crystal & symmetry & case & expt. & method & remark & result \\
\hline
rock-salt PbS & - & - & volume = 25.91 Å³/atom (150 K, diffraction) & RPBE & - & atomic volume 28.2 Å³ per atom \\
Sn3GeTe3Se & No. 160 & -2% isotropic strain within the (0001) plane & - & PET-OMat-S (machine-learned potential) & - & atomic volume 31.2 Å³ per atom \\
PdSn & Pnma & +2% biaxial strain in the (100) plane & - & LDA+SOC & - & density of states within about 0.2 eV of the Fermi energy 0.291 states/eV per atom \\
TaNbP2 & No. 1 & atomic ordering with Cm symmetry & - & DFT-PBE & - & calculated band gap 0.00 eV \\
Co3Ag3Sn2 & No. 25 & ε_biax = +2% in the (100) plane, all other strains zero & - & DFT-PBE & - & average nearest-neighbor distance ⟨dNN⟩ 2.662 Å; shortest Sn nearest-neighbour distance 2.700 Å; maximum first-shell Sn–neighbour separation r_max 3.180 Å \\
Co3Pd3Sb2 & No. 99 & - & - & DFT (LDA) & - & E_f -0.16 eV/atom \\
CrVP2 & No. 164 & - & - & DFT-PBE & - & density of states within about 0.2 eV of the Fermi energy 0.468 states/eV per atom; mean carrier speed at the Fermi energy 3.085 10⁵ m/s \\
LiAg7O4 & C2/m & -1.5% biaxial strain in the (100) plane & - & SevenNet-l3i5+D3(BJ) (machine-learned potential) & doubtful: it relaxed to a cell whose proportions differ from the given one's by over 8% & strain energy Es 0.387 meV per atom; average in-plane stress (tensile positive) -0.209 GPa \\
TiSn2S3Se3 & - & sheet, uniaxial strain εxx = +1%, x ∥ shortest lattice vector & - & DFT-r2SCAN & doubtful & ionization energy 6.38 eV \\
CrFeCl4 & No. 8 & lattice parameters set to CrFeBr4 values & - & rev-vdW-DF2 & - & average nearest-neighbor distance ⟨dNN⟩ 2.464 Å; d_avg (Cl site to first-shell neighbours) 2.487 Å \\
BiTiO3 & No. 221 & - & - & MACE-MPA-0 (machine-learned potential) & - & longitudinal sound speed in the polycrystalline material 5.733 km/s; S-wave velocity of the polycrystalline material 2.801 km/s; Debye temperature from elastic constants 404.0 K \\
MgSnN2 & No. 187 & - & - & PET-OMat-S (machine-learned potential) & - & Hill-averaged shear modulus GH 62.64 GPa; VRH Young's modulus 162.1 GPa; C11 176.6 GPa; C12 120.4 GPa; C13 73.73 GPa; C33 298.1 GPa \\
In4AlSb5 & No. 160 & - & - & PET-OMat-S (machine-learned potential) & - & C44 15.67 GPa; Poisson's ratio (Hill) 0.312; HV (empirical estimate) 2.675 GPa; longitudinal sound speed in the polycrystalline material 3.544 km/s; S-wave velocity of the polycrystalline material 1.852 km/s; Debye temperature from elastic constants 188.2 K \\
InGa2N3 & No. 119 & [001] axis strained uniaxially by -2% & - & DFT-PBEsol & - & average lateral strain 0.766 % \\
BiSbSe3 & - & sheet & - & MS2 & - & calculated smallest valence-to-conduction band gap at the same k-point 1.159 eV \\
SnSi3O8 & No. 5 & - & - & DFT (LDA) & - & atomic volume 14.4 Å³ per atom \\